Simulation summary

crystal, space group, case, lab value, method, remark, EA [eV]
Cl6 Ga1 Ti1, R3, "isolated sheet, 2 layers", -, DFT-PBEsol, -, 5.23
diamond cubic Si, Fd-3m, "(001) surface, 16.3 Å film, hydrogen-capped", -, DFT-r2SCAN, -, 3.89
C1 O4 Si1(110) slab, C222₁, 4.5 Å film, -, RPBE, -, 1.41
Bi4 Sb2 Te9, C2/m, "isolated sheet, 1 layer", -, r2SCAN+D3(BJ), -, 4.28
1T-SnSe2, P-3m1, "sheet, 3 layers", SnSe2 (P-3m1): electron affinity = 5.18 eV (n-type), HSE06@PBE, -, 5.10
zinc-blende GaN(110) slab, F4̄3m, 8.0 Å film, GaN (P63mc): electron affinity = 4.1 eV (n-type), DFT-HSE06, -, 3.92
orthorhombic ZnSiN2, Pna21, "(100) surface, 5.2 Å film", -, DFT-PBEsol, -, 3.32
Be1 Hg1 Te3 Zn1(010) slab, Cm, 6.4 Å film, -, PBE+D3(BJ), -, 3.52
Bi1 Br1 Hg1 Zn1(112̄0) slab, P3m1, 9.4 Å film, -, DFT-PBEsol, -, 4.18
3R-MoS2, R3m, "sheet, 2 layers", MoS2 (P63/mmc): electron affinity = 4 eV, optB88-vdW, doubtful, 4.50
beta-Ge₃N₄(0001) slab, P6₃/m, 6.2 Å film, -, HSE06@PBE, -, 4.65
CuPt-ordered InAlP2, R3m, "(11-20) surface, 8.1 Å film", -, PBE+D3(BJ), -, 4.03
As4 S3 Se3, -, isolated sheet, -, DFT (LDA), doubtful, 4.70
Mo1 S3 Se1 W1, Pm, "isolated sheet, 2 layers", -, PBE+D3(BJ), doubtful, 4.58
CaH2O2, -, sheet, -, HSE06@PBE, -, 0.99
Hf2ZrS3Se3, Cm, "sheet, 1 layer", -, PBE+D3(BJ), -, 5.08
Ge2SSe, P21/m, "sheet, 1 layer", -, DFT (LDA), -, 3.67
SrCaH4, Pmn21, "(100) surface, 9.3 Å film", -, optB88-vdW, -, 0.99
BaMg2P2, P-3m1, "(11-20) surface, 8.8 Å film", -, PBE0@PBE, -, 2.01
zinc-blende GaP(110) slab, -, 15.4 Å film, "electron affinity = 3.74 eV ((110) face, photoemission ionisation energy less the band gap)", DFT-PBEsol, -, 4.30
P, -, "substitutional Sb in a sheet, 1 in 32", -, HSE06@PBE, doubtful, 4.05
Cd2AsPO6, -, sheet, -, DFT-PBEsol, doubtful, 6.08
monoclinic ZrO₂(010) slab, -, 5.2 Å film, ZrO2 (phase not stated): electron affinity = 2.5 eV, DFT (LDA), -, 1.44
CrOBr, -, sheet, -, DFT (LDA), -, 4.64
SnPtS2Se2, Pm, "sheet, 2 layers", -, PBE+D3(BJ), doubtful, 4.43
HfZrO4, P21/m, "(010) surface, 5.4 Å film", -, DFT (LDA), -, 3.01
Ga1 In1 P1 Sb1(112̄0) slab, P3m1, 6.4 Å film, -, PBE+D3(BJ), -, 4.43
Ta2O5, Cmmm, "(010) surface, 19.7 Å film", Ta2O5 (phase not stated): electron affinity = 3.2 eV, DFT-r2SCAN, -, 4.48
Hf3 Se8 Zr1, C2/m, "isolated sheet, 2 layers", -, PBE+D3(BJ), -, 5.10
Bi1 Na1 O2(001) slab, C2/c, 9.6 Å film, -, LAK, -, 2.36
YNbO4, P21, "(100) surface, 15.3 Å film", -, DFT-PBE, -, 4.32
ZrTi2SnS8, P2, "sheet, 1 layer", -, rev-vdW-DF2, doubtful: the cell's symmetry or starting geometry may have kept it from a lower structure, 6.16